formula  symmetry  case  method  atomic volume [Å³/atom]  experiment
Si2GeO6  C2  -0.8% biaxial strain in the (010) plane  GGA-PBE  13.4  -
TiNbMo₂  Imm2  uniaxially strained by -1.6% along [100]  GGA-PBEsol  15.8  -
ordered Sn₃.₅Ge₁.₅C₂  R3m  under an applied pressure of 3 GPa  GGA-PBE  21.0  -
SnGe₅  I-4m2  -  GGA-PBEsol  24.7  -
high-temperature Ru₂Ge₃  -  -  DFT-LDA  14.8  volume 14.76 Å³/atom (diffraction)
NbTiO₄  P4/mmm  -  GGA-PBEsol  9.6  -
ordered Cd₀.₂₅Hg₀.₇₅S₀.₂₅Te₀.₇₅  Pmm2  uniaxially strained by +0.75% along [100]  Stillinger-Weber (force field)  31.4  -
MgCd2S2Se  P3m1  -  GGA-PBE  26.3  -
Ga4Al2P3As3  Pm  -  PET-OMat-S (machine-learned potential)  22.2  -
In₃P₂Sb  I-4m2  -  rSCAN  28.5  -
hexagonal GaN  -  -  WC  11.4  volume 11.52 Å³/atom (diffraction)
InSb-I  -  uniaxially strained by -1% along [110]  MACE-MPA-0 (machine-learned potential)  36.0  unstrained InSb (F-43m): volume 34.12 Å³/atom (diffraction)